## WMoO6 [P4mm], +1.5% biaxial strain in the (001) plane, other dimensions held
PET-MAD-S 1.6 (machine-learned potential) results
remark: without LO-TO splitting
top zone-centre optical mode: 941 cm-1

## AgAl [P-6m2], -1% biaxial strain in the (0001) plane
EAM (force field) results
remark: doubtful: it relaxed to a cell whose proportions differ from the given one's by over 8%
volume per atom: 16.7 Å³/atom
expt.: unstrained AgAl (R-3m): volume 17.18 Å³/atom (diffraction)

## ZrVSi2 [Pmc2_1]
PBE results
formation energy per atom: -0.56 eV/atom

## Na4PtPdC4 [P-3m1]
WC results
average electron effective mass: 0.18 m_0

## SiGe [I-4m2]
r2SCAN results
density of electronic states g(E) within roughly 0.2 eV on either side of the Fermi level: 0.341 states/eV per atom
Fermi velocity averaged over the Fermi surface: 13.64 10⁵ m/s

## TaGeSi [Fdd2], +1% uniaxial strain along [100]
r2SCAN results
a-axis lattice constant: 4.914 Å
lattice constant b: 8.681 Å
c lattice constant: 8.714 Å
ρ_calc: 10.07 g cm⁻³
average nearest-neighbor distance: 2.568 Å
distance from silicon to the closest atom in its first coordination shell: 2.537 Å

## HfSnSe4 [Cmmm]
PBEsol results
ρ_calc: 6.460 g cm⁻³
average nearest-neighbor distance: 2.635 Å
a-axis lattice constant: 8.876 Å
lattice constant b: 9.046 Å
c lattice constant: 3.926 Å
mean distance between the selenium site and the 3 closest atoms: 2.664 Å

## MnFe2Co [Pmmm], -0.75% uniaxial strain along [100]
PBE results
magnetic moment: 2.02 μB per atom

## Ge2Sb2S5 [P-3m1]
LDA results
volume per atom: 21.2 Å³/atom

## hcp Cu [P63/mmc]
GFN1-xTB (tight binding) results
volume per atom: 14.0 Å³/atom
expt.: Cu (Fm-3m): volume 11.79 Å³/atom (293 K, diffraction)

## SrAl4 [I4/mmm]
r2SCAN results
remark: without LO-TO splitting
top zone-centre optical mode: 370 cm-1

## MgGaAlO4 [Imma], under uniaxial strain of -2.4% in the [100] direction
PBE+D4 results
remark: doubtful
hole effective mass mh* harmonically averaged over directions: 1.815 m_0